DFT results

When Hf2Nb2Si3 in C2/m, #12 is calculated with PBEsol, the calculated E_g is 0.00 eV.
We ran PBEsol on PbZn3Se2Te2 in Pmm2, #25 (remark: without LO-TO splitting) and found that its highest Γ-point phonon frequency is 202 cm-1.
When Ga2SeS in R3m is calculated with rev-vdW-DF2, the m_e* is 0.15 m_e.
We ran GAM on Co3Ge in Fm-3m and found that its heat of formation is -0.21 eV per atom.
In the lab, C2HgN2O2 (Cmce) shows an optical gap of 4.4 eV (optical measurement). When C2HgN2O2 in Cmce is calculated with HSE06+D3, the calculated lowest direct band-gap energy E_dir is 5.068 eV.
When Ti7Bi in I4/mmm, #139 (biaxially strained by +1.5% in the (110) plane) is calculated with PBEsol, the calculated E_g is 0.00 eV.
We ran SevenNet-0 (machine-learned potential) on CdHg3Te4 in I-42m, #121 and found that its volume per atom is 36.8 Å3/atom.
When Pt2CuAl in Cmmm, #65 is calculated with TM, the heat of formation is -0.64 eV per atom.
When MoO3 in Cmcm, #63 (ε_biax = +1.6% in the (100) plane, all other strains zero) is calculated with LDA, the total energy per atom referenced to zero strain is 4.068 meV/atom and the average in-plane normal stress (+ tensile, − compressive) is 3.377 GPa.
We ran OFR2 on MgMoN2 in P63/mmc and found that its heat of formation is -1.12 eV per atom.
We ran r²SCAN on NbW3Mo in Fmm2 (+3% uniaxial strain along [010]) and found that its longest Mo bond length in the first coordination shell is 2.810 Å and its average transverse strain is -0.882 %.
Experiment gives MgTe (P63mc) a volume of 33.00 Å³/atom (diffraction). When wurtzite MgTe is calculated with r²SCAN, the volume per atom is 33.7 Å3/atom.